AuY<sub>2</sub>S (space group Cmcm, #63)
functional: GGA-PBEsol
net magnetic moment μ: 0.00 μ_B/atom

Au<sub>2</sub>Rb<sub>6</sub>Se (space group Immm, #71), (121) surface plane
functional: r2SCAN+rVV10
specific surface energy: 0.24 J/m^2

Ti4Mn3Pt (space group Im-3m)
functional: r2SCAN meta-GGA
volume per atom: 14.7 Å³ per atom

Heusler InZrNi<sub>2</sub> (space group Fm-3m, #225)
functional: GGA-PBEsol
volume per atom: 15.1 Å³ per atom

CaH<sub>2</sub> (space group Fm-3m, #225)
functional: r2SCAN meta-GGA
heat of formation: -0.65 eV per atom
expt.: CaH2 (Pnma): formation enthalpy = -181 kJ/mol, or -0.627 eV/atom

PbErH (space group P4/nmm, #129)
functional: r2SCAN+rVV10
crystal density: 11.11 g/cm^3
signed distance to the hull of all other phases (positive above): 130 meV per atom
DOS at E<sub>F</sub>: 0.39 per eV per atom

MnLaSrSbO<sub>6</sub> (space group Pc, #7)
functional: HSE06 hybrid DFT
heat of formation: -2.50 eV per atom

SnBeAg<sub>2</sub>S<sub>4</sub> (space group I-4, #82)
functional: r2SCAN+rVV10
shear modulus G: 18 GPa
elastic modulus: 50 GPa